With r2SCAN+rVV10, we obtain for Dy7S6F9 in C2/m (no spin) a volume per atom of 15 Å³/atom. With r2SCAN+rVV10, we obtain for Ag2GaRb3S4 in P2_1/c, monoclinic a volume per atom of 30 Å³/atom. With HSE06, we obtain for β-silicon nitride a volume per atom of 10 Å³/atom. As measured, it has a volume of 10.40 Å³/atom (295 K, diffraction). With r2SCAN, we obtain for B2BeN2 in R-3m, rhombohedral a volume per atom of 7 Å³/atom. With r2SCAN, we obtain for Lu3Nb2O12Ta in C2/c, monoclinic a volume per atom of 12 Å³/atom. With HSE06, we obtain for BiLa3O4TeTh in P4mm, tetragonal a volume per atom of 22 Å³/atom. With r2SCAN, we obtain for BiNaO2 in C2/c, monoclinic a volume per atom of 16 Å³/atom. Experiment gives it a volume of 15.60 Å³/atom (diffraction). Calculations on O9Ti2V2 in C2/c, monoclinic with r2SCAN+U yield a volume per atom of 10 Å³/atom. With r2SCAN+rVV10, we obtain for PbS2Sn in Pmn2_1, orthorhombic a volume per atom of 25 Å³/atom. With r2SCAN, we obtain for Ba2LaLuGa2O8 in P21 a volume per atom of 14 Å³/atom. Calculations on Al4Ba4Ge3Si in P6_3/mmc, hexagonal with r2SCAN+rVV10 yield a volume per atom of 28 Å³/atom. Calculations on PdF2-type nickel fluoride in Pa-3, cubic with r2SCAN yield a volume per atom of 10 Å³/atom. When NiF2 (P42/mnm) is measured, the volume is 11.12 Å³/atom (diffraction). Calculations on AuPRa2 in Fm-3m, cubic with HSE06 yield a volume per atom of 33 Å³/atom. Calculations on 2H-barium nickelate with r2SCAN+U+rVV10 yield a volume per atom of 13 Å³/atom. As measured, it has a volume of 13.20 Å³/atom (diffraction). Calculations on La7Mg2N8 in P6_3/mmc, hexagonal with r2SCAN yield a volume per atom of 17 Å³/atom. Calculations on Ba2LaAuO6 in C2/m with r2SCAN yield a volume per atom of 16 Å³/atom. Calculations on Li5Lu3HfPt12Be51 in Pmm2 with r2SCAN yield a volume per atom of 10 Å³/atom. With r2SCAN+U, we obtain for O10Ti2V3 in Pmn2_1, orthorhombic a volume per atom of 10 Å³/atom. With r2SCAN, we obtain for CrRe2Ti in Fm-3m, cubic a volume per atom of 14 Å³/atom. With r2SCAN, we obtain for Be16BC7 in Fm-3m a volume per atom of 7 Å³/atom. With r2SCAN+rVV10, we obtain for Be3Cu2Te4 in P-4m2, tetragonal a volume per atom of 21 Å³/atom. Calculations on Ba2MgP2 in Pnma with r2SCAN yield a volume per atom of 31 Å³/atom. With r2SCAN, we obtain for Al4C4Ti in P-3m1, trigonal a volume per atom of 11 Å³/atom. Calculations on Ga4LiPt2 in R-3m, rhombohedral with r2SCAN yield a volume per atom of 16 Å³/atom. Calculations on BeSiS3 in C2221 with r2SCAN+rVV10 yield a volume per atom of 18 Å³/atom. Calculations on CdCr2Te3 in I-4m2, tetragonal with r2SCAN+rVV10 yield a volume per atom of 31 Å³/atom. Calculations on Hf6OSn2 in Fm-3m, cubic with r2SCAN yield a volume per atom of 19 Å³/atom. With SCAN, we obtain for W4IrAl2 in I4/mmm a volume per atom of 15 Å³/atom. With r2SCAN+U, we obtain for Bi2FeInO6 in R3, rhombohedral a volume per atom of 14 Å³/atom. With optB86b-vdW, we obtain for Hf2MoTe2 in I4/mmm a volume per atom of 23 Å³/atom. Calculations on Cd4Mn5Te9 in I-4m2, tetragonal with r2SCAN+rVV10 yield a volume per atom of 32 Å³/atom. Calculations on In3Mo4Se8 in R-3m, rhombohedral with r2SCAN yield a volume per atom of 23 Å³/atom.